Computed values

Crystal & Space group & System & experiment & Method & Remark & Result \\
\hline
In2GaSe4 & - & sheet & - & PBEsol & - & N(E) within ~0.4 eV of EF 0.364 states/eV per atom \\
CrFe₄ & C2/m & (100) face, 5.7 Å thick film & - & PBE & doubtful & net spin moment 1.84 μB per atom \\
Ga4SeS3 & Cm & sheet, 3 layers & - & PBEsol+D3(BJ) & doubtful & electron affinity χ 3.95 eV \\
In3PAs2 & C2 & (100) surface, 18.9 Å film & bulk In3PAs2 (alloy, F-43m): band gap = 0.7 eV (0 K, transmission edge and photoluminescence) & PBEsol & - & theoretical E_gap 0.59 eV \\
Zn₃SSe₂ & P6₃mc & (101̄0) face, 3.4 Å thick film & - & PBE & - & theoretical E_gap 2.28 eV \\
TiNb₂MoSi₈ & C222 & neutral vacancy on the Si sublattice (V(Si)) (next to 1 Mo, 2 Nb, 9 Si and 2 Ti), 24-atom supercell, referenced to the pure elements & - & PBE & doubtful: it includes the strain energy of another functional's geometry & ΔEf 1.75 eV \\
AlVSe4 & I-4 & neutral V-on-Al antisite, under +1.2% of biaxial strain in the (001) plane, 30-atom cell & - & PBEsol & - & total magnetic moment per cell 2 Bohr magnetons; maximum spin magnetic moment on a single atom 0.929 Bohr magnetons \\
ordered Sn₀.₅Ge₀.₅N & Ima2 & - & - & LDA & - & a-axis lattice constant 5.586 Å; b-axis lattice constant 7.625 Å; unit cell dimension c 5.056 Å; volumetric mass density 6.766 g cm⁻³; mean NN distance 1.942 Å; average distance d_avg from Ge to the 4 nearest atoms 1.863 Å \\
ordered W₀.₅Mo₀.₅Te₂ & P2₁/m & - & - & LDA & - & N(E) within ~0.4 eV of EF 0.336 states/eV per atom \\
Pb₃S₂Se & P3̄m1 & (112̄0) face, 8.6 Å thick film & - & LDA & - & theoretical E_gap 1.21 eV \\
MoAl12 & Im-3 & - & - & PBEsol & - & average volume per atom 16.5 Å3/atom \\
4H-SiC & P63mc & (10-10) surface, 10.7 Å film, hydrogen-capped & - & PBE & - & centre-to-centre vertical distance between the film's highest and lowest atoms other than hydrogen 9.794 Å; minimum pair distance r_min (H atoms omitted) 1.883 Å \\
ordered Hf₀.₅Zr₀.₅O₂ & I4₁/a & - & - & PBEsol & - & average volume per atom 11.0 Å3/atom \\
MnTi₂SnO₆ & R3 & - & - & PBEsol & - & a-axis lattice constant 5.349 Å; unit cell dimension c 13.70 Å \\
ordered Mg₀.₃₇₅Cd₀.₆₂₅Se₀.₂₅Te₀.₇₅ & Cm & - & - & HSE06 & - & theoretical maximum bandgap in the neighbourhood of the Fermi energy 1.527 eV; theoretical energy gap between occupied and unoccupied states 1.527 eV \\
ScZnAlO₄ & R3m & - & - & LDA & - & average volume per atom 10.5 Å3/atom \\
Ta₃Ge₅Si & C2 & Nb on the Ta site (Nb(Ta)) (next to 7 Ge and 3 Si), 1 of 9 replaced & - & r2SCAN & - & a-axis lattice constant 4.942 Å; b-axis lattice constant 8.559 Å; unit cell dimension c 6.715 Å; avg. dopant–NN distance (10 neighbors) 2.776 Å; ΔV_atom/V_atom 0.028 % \\
SnSeS & P1 & sheet, 2 ML & - & PBE+D3(BJ) & doubtful & electron affinity χ 5.32 eV \\
C₃Si & P3m1 & As on the Si site (As(Si)), 1 of 9 replaced & - & vdW-DF2 & doubtful: it includes the strain energy of another functional's geometry & substitutional energy 4.98 eV \\
ordered Pb₂SnSe₂Te₀.₅S₀.₅ & Amm2 & - & - & LAK & doubtful: the gap is so narrow that the bands may be inverted & electron band mass 0.22 m₀ \\
In2Ga3PAs4 & Cm & Sn substituting for Ga (site 2 of 3), 1 in 9 & - & r2SCAN & - & a-axis lattice constant 7.203 Å; b-axis lattice constant 4.154 Å; unit cell dimension c 16.95 Å; avg. dopant–NN distance (4 neighbors) 2.663 Å; ΔV_atom/V_atom 2.590 % \\
β-gold monoselenide & - & Sb on the Se site (Sb(Se)), 1 of 18 replaced & - & PBE+D3 & - & N(E) within ~0.4 eV of EF 0.237 states/eV per atom \\
Co₂SbAsS₂ & P2₁ & (001) face, 11.5 Å thick film & - & PW91 & - & theoretical E_gap 0.24 eV \\
GeSb₂S₂Te₂ & R3m & - & - & rev-vdW-DF2 & doubtful & orientationally averaged effective hole mass (harmonic average) 0.854 m₀ \\